First-principles data

* vacancy-ordered double perovskite Rb2SnBr6 [Fm-3m, #225]: BLYP average volume per atom 40.6 A^3/atom
* blythite (Mn5Si3O12): vdW-DF-cx average volume per atom 10.2 A^3/atom [experiment: volume 10.40 Å³/atom (diffraction)]
* half-Heusler HfNiSn [F-43m, #216]: hybrid DFT (HSE06) average volume per atom 18.7 A^3/atom [experiment: volume 18.77 Å³/atom (diffraction)]
* double perovskite Cs2NaFeCl6 [Fm-3m]: DFT-PBEsol average volume per atom 27.0 A^3/atom [experiment: volume 27.64 Å³/atom (300 K, diffraction)]
* Cd4As2I3 [Pa-3]: DFT (r2SCAN) average volume per atom 31.5 A^3/atom [experiment: volume 30.46 Å³/atom (diffraction)]
* KB6 [Pm-3m, #221]: revTPSS average volume per atom 10.6 A^3/atom
* Nb3Se5Cl7 [P21/m, #11]: revPBE (remark: it relaxed far from the starting structure) average volume per atom 45.3 A^3/atom [experiment: volume 24.81 Å³/atom (diffraction)]
* ilmenite NiTiO3 [R-3]: DFT-PBEsol average volume per atom 9.8 A^3/atom [experiment: volume 10.11 Å³/atom (diffraction)]